| Compound | Space group | System | Theory | Remark | Result | experiment |
|---|---|---|---|---|---|---|
| Mg8SeSTe6 | Pm | -1% strain applied along the [010] axis | r²SCAN+D3(BJ) | - | calculated min. direct gap 3.114 eV | - |
| GaAlB2Sb4 | Pmm2 | +3% biaxial strain in the (001) plane | PET-OMat-S (machine-learned potential) | - | V/N 24.8 A^3/atom | - |
| SrTiN2 | P4/nmm | - | optB88-vdW | - | calculated min. direct gap 0.822 eV | band gap = 1.63 eV (polycrystal, optical absorption edge) |
| Ca2Pd4SiGeAs2 | Amm2 | - | DFT-PBEsol | without LO-TO splitting | top zone-centre optical mode 347 1/cm | - |
| Zn2SnPbSb4 | I-4 | at p = 6 GPa | DFT (r2SCAN) | - | lattice parameter a 6.132 Å; c lattice constant 12.37 Å; volumetric mass density 6.739 g/cm^3; ⟨d_NN⟩ 2.606 Å; smallest first-neighbour distance of lead 2.824 Å; first-shell Pb bond distance (max.) 2.824 Å | - |
| SrMgAuAg | R3m | - | DFT (LDA) | - | formation energy per atom -0.49 eV per atom | - |
| LaHBrI | R3m | - | PET-MAD-S 1.6+D3(BJ) (machine-learned potential) | - | elastic constant C44 5.90 GPa; Poisson's ratio (Voigt–Reuss–Hill average) 0.246 | - |
| IrPdO2 | R-3m | - | AM05 | - | V/N 12.4 A^3/atom | - |
| SrBiBS4 | C2/m | +2.4% (100) biaxial strain | DD-r²SCANH | - | calculated VBM–CBM gap 3.07 eV | - |
| RuWCN | I41md | - | hybrid DFT (HSE06) | without LO-TO splitting | top zone-centre optical mode 638 1/cm | - |
| Cs2SeN2 | R-3m | - | DFT (r2SCAN) | - | CBM effective mass 1.14 mₑ | - |
| CeHCl2 | P6_3/mmc | - | TM | - | DOS near E_F (about ±0.2 eV) 1.482 states/eV per atom; spin polarization near the Fermi level 100 %; highest spin moment of any atom 0.967 μB | - |
| Zr2In | I4/mmm | - | DFT-PBEsol | - | bulk modulus B_0 100 GPa | - |
| Al3In2P4Sb | P1 | - | hybrid DFT (HSE06) | - | calculated VBM–CBM gap 2.12 eV | - |
| Ti2Nb2Ru | R-3m | - | hybrid DFT (HSE06) | - | DOS near E_F (about ±0.2 eV) 0.777 states/eV per atom | - |
| CdZn3S3Se | R3m | - | hybrid DFT (HSE06) | - | calculated VBM–CBM gap 2.32 eV | - |
| FrKF2 | R-3m | - | DFT (r2SCAN) | - | min. optical phonon freq. at Γ (imag. as negative) 66.18 1/cm; ⟨ε_∞⟩ 2.267; isotropically averaged refractive index n(λ → ∞) 1.506; extraordinary minus ordinary refractive index -0.032 | - |
| TaVB4 | P6/mmm | on the lattice of ScVB4 | DFT (r2SCAN) | - | ⟨d_NN⟩ 1.971 Å; mean distance between the tantalum site and the 12 closest atoms 2.468 Å | - |
| NbSn2S6 | R-3 | - | r²SCAN+D3(BJ) | - | min. optical phonon freq. at Γ (imag. as negative) -82.52 1/cm | - |
| PdNi2AgSn2 | Cmmm | +2.4% (100) biaxial strain | optB88-vdW | - | DOS near E_F (about ±0.2 eV) 0.543 states/eV per atom; strain-induced change in total energy 8.003 meV atom⁻¹; average in-plane stress (σ_xx + σ_yy)/2 (tensile > 0) 2.836 GPa | - |
| Ti4MgC2P | P-6m2 | - | DFT-PBEsol | - | bulk modulus B_0 126 GPa | - |
| Tl7Sn3 | C2/m | - | hybrid DFT (HSE06) | - | calculated VBM–CBM gap 0.00 eV | - |
| Ca5Mg | P-62m | - | DFT-PBEsol | - | lattice parameter a 6.481 Å; c lattice constant 6.091 Å; volumetric mass density 1.684 g/cm^3; ⟨d_NN⟩ 3.672 Å | - |
| Hf2ZrGa3Al6 | Fmmm | - | hybrid DFT (HSE06) | - | bulk modulus B_0 112 GPa | - |
| TiTa2W3 | Cmm2 | - | DFT (r2SCAN) | - | DOS near E_F (about ±0.2 eV) 0.939 states/eV per atom; ħω_p (directional average) 5.663 eV; ⟨ρλ⟩ (orientational average) 8.051 10⁻¹⁶ Ω m² | - |
| AlB2P2As | I-4m2 | -1% (001) biaxial strain | hybrid DFT (HSE06) | - | calculated min. direct gap 1.510 eV | - |
| LaCuSe2 | Pmma | - | hybrid DFT (HSE06) | - | formation energy per atom -1.44 eV per atom | - |
| Hf4SnS6Se4 | P3m1 | - | BEEF-vdW | - | directional harmonic mean hole mass ⟨1/m_h*⟩⁻¹ 0.338 mₑ | - |
| GaAsO4 | I4_1/amd | - | DFT-PBEsol | doubtful: two programs disagree under PBEsol | calculated min. direct gap 1.647 eV | - |
| NaLi2TaO4 | C2/m | - | BLYP | doubtful | CBM effective mass 1.13 mₑ | - |
| LaPdGe2Si | I4mm | +2% biaxial strain in the (100) plane, other dimensions held | OFR2 | - | DOS near E_F (about ±0.2 eV) 0.258 states/eV per atom; average in-plane stress (σ_xx + σ_yy)/2 (tensile > 0) 4.026 GPa | - |
| AlGaV2O8 | C2/m | - | PET-OMAD-S (machine-learned potential) | - | V/N 11.1 A^3/atom | - |